Computed values

| crystal | space group | system | lab value | functional | remark | result |
|---|---|---|---|---|---|---|
| Sr<sub>2</sub>NiO<sub>3</sub>F | P4/nmm, #129 | - | - | PBEsol | - | volume 13.0 Å^3/atom |
| AlBrI<sub>2</sub> | P-1, #2 | 4 GPa | - | HSE06+D3 | - | a 6.639 Å; cell length b 6.871 Å; c 7.387 Å; theoretical density 4.786 g cm⁻³; mean nearest-neighbor separation 2.376 Å; minimum first-shell coordination distance d<sub>min</sub> of Br 2.244 Å |
| Y<sub>3</sub>ScGa<sub>4</sub>O<sub>12</sub> | Pm, #6 | - | - | MACE-MPA-0 (machine-learned potential) | without LO-TO splitting | maximum zone-center phonon frequency (no LO-TO splitting) 641 cm-1 |
| Sn2VSe5Te | P3m1 | - | - | r²SCAN | - | near-Fermi-level density of states (DOS, window half-width ≈ 0.2 eV) 0.452 states/eV per atom; spin polarization near E<sub>F</sub> 63.61 %; max. atomic spin moment m<sub>s</sub> 1.733 μB |
| MgTa2O6 | P42/mnm | - | volume = 11.38 Å³/atom (diffraction) | r2SCAN+SOC | - | volume 11.4 Å^3/atom |
| SbSe | Imm2, #44 | - | - | rev-vdW-DF2 | - | volume 28.9 Å^3/atom |
| Co<sub>4</sub>RhNi | P-6m2, #187 | - | - | LDA | - | K<sub>0</sub> 263 GPa |
| ZrP<sub>2</sub>O<sub>6</sub>H<sub>2</sub> | P-3m1, #164 | - | - | HSE06+BSE | - | E<sub>b</sub>^exc of the direct-exciton ground state 1.173 eV; n at 589 nm including e–h interaction 1.821 |
| FeIn2SnO6 | R3 | - | - | r²SCAN | doubtful: the run may have ended in a false, metastable or unconverged electronic or spin state | mean Fe-site bond distance (CN = 6) 2.146 Å |
| tetragonal TiRh | - | - | - | HSE12s | - | near-Fermi-level density of states (DOS, window half-width ≈ 0.2 eV) 0.780 states/eV per atom; average Fermi velocity 5.470 10⁵ m/s |
| ReHfSe<sub>4</sub> | Cmmm, #65 | - | - | PET-OMat-S (machine-learned potential) | without LO-TO splitting | maximum zone-center phonon frequency (no LO-TO splitting) 247 cm-1 |
| VNbO<sub>5</sub> | P4/nmm, #129 | under uniaxial strain of +1.5% in the [100] direction | - | optB88-vdW | - | directionally averaged hole effective mass (harmonic mean) 2.253 m0; strain energy per atom 1.268 meV/atom; σ<sub>uniaxial</sub> (tensile > 0) 2.055 GPa |
| Nb2Mo3 | R-3m | - | - | r²SCAN | - | enthalpy of formation -0.12 eV atom⁻¹ |
| NiAs-type beryllium telluride | P6<sub>3</sub>/mmc, #194 | - | - | r²SCAN | - | enthalpy of formation 0.10 eV atom⁻¹ |
| Ge2S3H2 | R-3 | -1.5% biaxial strain in the (0001) plane | - | rev-vdW-DF2 | - | volume 20.2 Å^3/atom |
| ordered Mo<sub>0.75</sub>W<sub>0.25</sub>O<sub>3</sub> | Cm, #8 | - | - | LC-ωPBE | - | theoretical band gap E<sub>g</sub> 8.32 eV |
| Mg2NiCd | Fm-3m | on the lattice of Mg2NiCu | - | LDA | - | near-Fermi-level density of states (DOS, window half-width ≈ 0.2 eV) 0.327 states/eV per atom; average Fermi velocity 9.479 10⁵ m/s; max. atomic spin moment m<sub>s</sub> 0.000 μB; elastic stiffness constant C<sub>11</sub> 173.7 GPa; elastic stiffness constant C<sub>12</sub> 143.0 GPa; elastic stiffness constant C<sub>44</sub> 88.47 GPa |
| CaZnSb<sub>2</sub> | I4/mmm, #139 | - | - | PET-OMAD-S (machine-learned potential) | - | K<sub>0</sub> 45 GPa |
| hexagonal Ni<sub>3</sub>In | - | under uniaxial strain of -2.4% in the [0001] direction | - | HSE06 | doubtful | strain energy per atom 4.121 meV/atom; σ<sub>uniaxial</sub> (tensile > 0) -4.763 GPa |
| LaGaO3 | Pm-3m | - | - | r²SCAN | - | enthalpy of formation -2.97 eV atom⁻¹ |
| Cs<sub>2</sub>NaIrCl<sub>6</sub> | Fm-3m, #225 | - | - | LDA | - | theoretical band gap E<sub>g</sub> 1.29 eV |
| tetragonal strontium tin oxide | - | under uniaxial strain of -1.2% in the [110] direction | - | HSE06+BSE | - | R(589 nm) 11.61 %; real refractive index (589 nm) 2.034 |
| Zr2Si | I4/mcm | +1.5% uniaxial strain along [001], other dimensions held | unstrained Zr2Si (tetragonal, I4/mcm): band gap = 0 eV (metallic, no gap) | LDA | - | theoretical band gap E<sub>g</sub> 0.00 eV |
| Sc<sub>2</sub>AsTe | R-3m, #166 | under uniaxial strain of +2% in the [11-20] direction | - | LDA | - | near-Fermi-level density of states (DOS, window half-width ≈ 0.2 eV) 0.460 states/eV per atom; average Fermi velocity 4.752 10⁵ m/s; strain energy per atom 3.081 meV/atom; σ<sub>uniaxial</sub> (tensile > 0) 2.220 GPa |
| Ni<sub>2</sub>ZnSn<sub>4</sub> | R-3m, #166 | - | - | PET-OMat-S (machine-learned potential) | - | lowest optical phonon frequency at Γ (imaginary shown as negative) 61.78 cm-1 |
| K<sub>2</sub>PdSe<sub>2</sub> | Cmc2<sub>1</sub>, #36 | - | - | HSE06 | - | theoretical band gap E<sub>g</sub> 2.05 eV |
| nickel monoaluminide | Pmmn, #59 | - | - | SevenNet-0 (machine-learned potential) | - | total energy with respect to the CsCl structure type 24.97 meV/atom |
| BaCaCdP2 | Cmc21 | on the lattice of BaCaZnP2 | - | AM05 | - | directionally averaged hole effective mass (harmonic mean) 0.320 m0 |
| BaCdMnZn2As2O2 | No. 107 | keeping the BaSrMnZn2As2O2 lattice | - | PBEsol+DMFT | - | largest screened d-shell local moment in the paramagnetic phase 4.651 μB; instantaneous d-shell moment (maximum over sites) 4.685 μB |
| bromoform (CHBr<sub>3</sub>) | P6<sub>3</sub>, #173 | - | - | rVV10 | - | volume 23.2 Å^3/atom |
| BSiSbN4 | R3 | - | - | rVV10 | - | electron effective mass 0.61 m0 |
| Ti3IrPdIn3 | P-6 | - | - | r2SCAN+rVV10 | doubtful: it includes the strain energy of another functional's geometry | enthalpy of formation -0.55 eV atom⁻¹ |